DFT results

We ran TPSS on a sheet of SnS2 (+4% biaxial strain in its plane) and found that its calculated bandgap is 1.69 eV. When Al5GaAs6 in Cm, no. 8 is calculated with PET-MAD-S 1.6 (machine-learned potential), the V/N is 22.9 Å3/atom. We ran WC on K2BaGeO4 in I-4 (at 12 GPa) and found that its V/N is 15.5 Å3/atom. We ran r2SCAN on NaBiPb2O6 in P4mm and found that its volumetric mass density is 7.721 g cm⁻³, its mean nearest-neighbour (NN) spacing is 2.143 Å, its cell length a is 5.549 Å, its lattice parameter c is 5.185 Å and its average distance from the Pb site to its 6 nearest neighbors is 2.306 Å. We ran MACE-MPA-0 (machine-learned potential) on GeSnMgO3 in Pmm2, no. 25 (P = 12 GPa) and found that its V/N is 12.7 Å3/atom. When SiSn in F-43m, no. 216 (-1% axial strain in the [111] direction) is calculated with revPBE, the V/N is 28.3 Å3/atom. We ran PBEsol on anatase-type SnO2 in I41/amd (-4.5% biaxial strain in the (100) plane, other dimensions held) (remark: without LO-TO splitting) and found that its highest optical phonon frequency at Γ is 887 1/cm. Measurements on unstrained SnO2 (P42/mnm) find a highest zone-centre phonon of 781 cm⁻¹ (Raman). When Zn2BeSSe2 in P3m1, no. 156 is calculated with PBE0, the calculated lowest direct band-gap energy E_dir is 3.733 eV. We ran MEAM (force field) on NiPd in P-3m1 (-2.25% uniaxial strain along [1-100]) and found that its V/N is 13.0 Å3/atom. When SnPbSTe in R3m, no. 160 (biaxially strained by -1.5% in the (0001) plane) is calculated with PBEsol, the V/N is 27.8 Å3/atom. When Zr2GeSiO8 in I-4, no. 82 (biaxially strained by -3% in the (001) plane) is calculated with PBEsol, the calculated lowest direct band-gap energy E_dir is 4.580 eV. We ran Tersoff (force field) on alpha-quartz SiO2 in P3221 (-1% biaxial strain in the (0001) plane) and found that its V/N is 13.6 Å3/atom. Experimentally, unstrained SiO2 (P3121) has a volume of 12.56 Å³/atom (diffraction). We ran PBEsol on BiMg3H3 in Pm-3m, no. 221 and found that its formation energy is 0.33 eV per atom. When FeMn2Te3 in R-3c, no. 167 is calculated with PBE, the magnetic moment is 1.44 μB per atom. When VMoSi4 in C2/m is calculated with r2SCAN, the V/N is 13.0 Å3/atom. We ran PET-OMAD-S+D3(BJ) (machine-learned potential) on TiCu4S4 in I-42m, no. 121 and found that its V/N is 16.0 Å3/atom.